AuAgCu [Imm2] by DFT-LDA → DOS within ~0.2 eV of EF 0.261 states/eV per atom, mean carrier speed at the Fermi energy 11.11 10⁵ m/s
trigonal Nb4CN3 [P-3m1, #164] by r2SCAN meta-GGA → lattice parameter a 3.000 Å, lattice parameter c 11.06 Å, mass per unit volume 8.197 g/cc, average nearest-neighbor distance 2.198 Å
orthorhombic tantalum vanadium selenide (Ta3V3Se4) [Amm2, #38] by DFT-LDA (remark: doubtful: it includes the strain energy of another functional's geometry) → ΔEf -0.5 eV atom⁻¹
Fe7Ga [I4/mmm], +3% biaxial strain in the (110) plane by DFT (PBEsol) → magnetic moment 2.0 μB per atom
cubic intermetallic Ti3Pt [Pm-3n, #223] by PET-OMat-S (machine-learned potential) → ΔEf -0.7 eV atom⁻¹
Y2C electride [R-3m], +0.8% biaxial strain in the (0001) plane by HSE06 hybrid DFT → theoretical Eg 0.0 eV [experiment: unstrained Y2C (R-3m): band gap = 0 eV (metallic, no gap)]
orthorhombic intermetallic MoPt2Cu [Pmmm, #47] by r2SCAN meta-GGA → mean atomic volume 14 Å³/atom
hexagonal dilithium peroxide [P-62m, #189], under uniaxial strain of +1% in the [1-100] direction by PBEsol0 → theoretical Eg 4.8 eV [experiment: unstrained LiO (P63/mmc): optical gap = 3.0 eV (powder, 295 K, UV/Vis diffuse reflectance)]